Hf₂V₃Ga (space group #194), spin-paired calculation by r2SCAN -> ΔH_f -0.21 eV per atom
K₂Pd₃S₄ (space group #69) by HSE06 -> ΔH_f -0.87 eV per atom
Li₂BaSi (space group #166) by r2SCANh -> ΔH_f -0.32 eV per atom
LuRu₂Al (space group #225) by r2SCAN -> ΔH_f -0.48 eV per atom
Li₃TaO₄ (space group #31) by r2SCAN -> ΔH_f -2.67 eV per atom
LiV2F7 (space group Immm) by r2SCAN+rVV10 -> ΔH_f -3.15 eV per atom
ZnSi(OH)6 (space group P21) by r2SCAN+rVV10 -> ΔH_f -1.57 eV per atom
Sc2BPS6 (space group R3) by r2SCAN+rVV10 -> ΔH_f -1.30 eV per atom
Mg₂Pd₄AlSb (space group #123) by r2SCAN -> ΔH_f -0.71 eV per atom
Ta₂C (space group #58), spin-paired calculation by PBE -> ΔH_f -0.58 eV per atom; vs experiment: Ta2C (P-3m1): formation enthalpy -48.5 kcal/mol (298 K)
La₃Rh₃Sb₄ (space group #220) by r2SCAN -> ΔH_f -1.01 eV per atom
Al(OH)F₂ (space group #141) by r2SCAN+rVV10 -> ΔH_f -2.96 eV per atom
YbLuGa₄ (space group #44) by r2SCAN -> ΔH_f -0.61 eV per atom
Cu₂SiTe₃ (space group #44) by r2SCAN+rVV10 -> ΔH_f -0.09 eV per atom
BaFe2OSe2 (space group P4/mmm) by r2SCAN -> ΔH_f -1.31 eV per atom
La(CN₂)Cl (space group #11) by r2SCAN -> ΔH_f -1.47 eV per atom
PBr₃ (space group #62) by r2SCAN+D4 -> ΔH_f -0.40 eV per atom
Tl₂HgF₄ (space group #139) by HSE06 -> ΔH_f -1.63 eV per atom
FeO(OH) (space group #43) by r2SCAN+U -> ΔH_f -1.47 eV per atom; vs experiment: FeO(OH) (goethite (α), Pnma): formation enthalpy -559.3 kJ/mol (298 K)
YNi₂Ge₂ (space group #139) by r2SCAN -> ΔH_f -0.72 eV per atom
Cs₂TlScBr₆ (space group #225) by r2SCAN+rVV10 -> ΔH_f -1.82 eV per atom
BaZnAsH (space group #129) by r2SCAN -> ΔH_f -0.79 eV per atom
rock-salt LuS by r2SCAN -> ΔH_f -2.07 eV per atom; vs experiment: formation enthalpy -2.159 eV/atom (powder, 298 K, Knudsen effusion mass spectrometry with Gibbs-Duhem integration)
CsLuTa₂O₇ (space group #146) by r2SCAN -> ΔH_f -3.08 eV per atom